tetragonal CsAgCl₂ by r²SCAN+rVV10 -> average volume per atom 30 Å3/atom; vs expt.: CsAgCl2 (Cmcm): volume 29.84 Å³/atom (diffraction)
MgMn₂Ni₃Sb₃ in Imm2 by DFT-r2SCAN -> ρ_calc 7.14 g cm⁻³, energy above the convex hull of competing phases 11 meV atom⁻¹, atomization energy per atom 3.70 eV per atom, total density of states (TDOS) at EF 0.37 per eV per atom
Y₂C₂Te in C2/m by DFT-r2SCAN -> ΔEf -0.9 eV per atom
TlVF₆ in R3̄ by an optimally tuned hybrid (PBE-based) -> tuned fraction of short-range exact exchange 54.5 %, ⟨r²⟩ − ⟨r⟩² of the Wannier function used for tuning 6.23 Å²
RaThF₆ in R3̄c by DFT-HSE06 -> calculated E_gap 8.3 eV
K₃O(OH) in R3c by DFT-HSE06 -> calculated E_gap 3.2 eV
CsNa₂BO₃ in Pmmn by DFT-r2SCAN -> ΔEf -2.1 eV per atom
CdMn₂O₈ in P3̄m1 by r²SCAN+rVV10 -> ρ_calc 3.94 g cm⁻³, energy above the convex hull of competing phases 236 meV atom⁻¹, atomization energy per atom 4.01 eV per atom
Mn₄Be₃ in P6/mmm by DFT-r2SCAN -> magnetization M 0.0 μB per atom
FeOCl in Cm, transition: Curie by r²SCAN+U fit to orders, Monte Carlo -> Curie temperature TC by total-energy mapping 239 K
MnCoIrGe in P4₂/mmc by DFT-r2SCAN -> average volume per atom 13 Å3/atom
NiBe₂ in I4/mmm by DFT-PBE -> ρ_calc 4.92 g cm⁻³, atomization energy per atom 4.39 eV per atom, total density of states (TDOS) at EF 0.45 per eV per atom
LiScTe2 in P-3m1 by r²SCAN+rVV10 -> average volume per atom 26 Å3/atom
HoBi₂O₄Br in P4/mmm by r²SCAN+rVV10 -> ΔEf -2.2 eV per atom
HgFe2Se2 in I4/mmm by DFT-PBEsol -> max. atomic moment 1.12 μ_B, magnetic polarization J 0.00 T, spin polarization ratio at the Fermi energy (absolute value) 0.0 %, lowest energy among non-FM spin configurations, referenced to FM -29 meV per magnetic atom
SrAlGeH in P3m1, element: H by DFT-r2SCAN -> E_hull after complete H extraction -2 meV atom⁻¹